Computed values

Crystal & Space group & System & observed & Method & Remark & Result \\
\hline
Ag2 Ge2 Sr1 & I4/mmm & - & - & rev-vdW-DF2 & - & ΔEf -0.3 eV per atom \\
wurtzite copper(I) chloride & P6₃mc & - & CuCl (F-43m): optical gap 3.2 eV (Z3 exciton absorption) & PW91 & - & theoretical smallest direct gap 0.707 eV \\
Al1 Ga2 P1 Sb2 & I-4m2 & - & - & WC & - & theoretical smallest direct gap 0.491 eV \\
Al3P2As & Imm2 & - & - & PBEsol & - & mean atomic volume 21 Å³ per atom \\
cubic hafnium monoboride & - & - & - & WC & - & near-Fermi-level density of states (DOS, window half-width ≈ 0.2 eV) 0.537 states/eV per atom; ⟨vF⟩ 6.909 10⁵ m/s \\
ordered In₀.₂₅Ga₀.₅Al₀.₂₅P & P-42m & - & - & LDA & - & mean atomic volume 21 Å³ per atom \\
strontium nitride chloride (Sr₂NCl) & R-3m & - & a = 3.889, c = 20.898 Å (powder diffraction) & PBEsol & - & cell length a 3.853 Å; unit-cell parameter c 20.95 Å; density ρ 4.155 g cm⁻³; average nearest-neighbor distance 2.721 Å \\
Ga1 N3 Sc2 & P-3m1 & - & - & BLYP & - & mean atomic volume 11 Å³ per atom \\
InBN2 & P-4m2 & - & - & PBE & without LO-TO splitting & maximum zone-center phonon frequency (no LO-TO splitting) 866 1/cm \\
Hf1 Mo1 N4 Ti2 & P4mm & - & - & SevenNet-0 (machine-learned potential) & - & ΔEf -1.4 eV per atom \\
calcium hexaboride (CaB₆) & Pm-3m & - & bulk modulus 170 GPa (powder, synchrotron XRD in a diamond anvil cell at room temperature) & PET-OMAD-S (machine-learned potential) & - & bulk modulus 142 GPa \\
aluminum arsenide (AlAs) & - & -0.8% biaxial strain in the (110) plane & unstrained AlAs (F-43m): density 3.7 g/cm³ & PBEsol & - & density ρ 3.746 g cm⁻³; average nearest-neighbor distance 2.444 Å; minimum first-shell distance around Al 2.444 Å; maximum distance from Al to its first-shell neighbors 2.452 Å; out-of-plane strain ε⊥ for the (110) orientation 0.521 % \\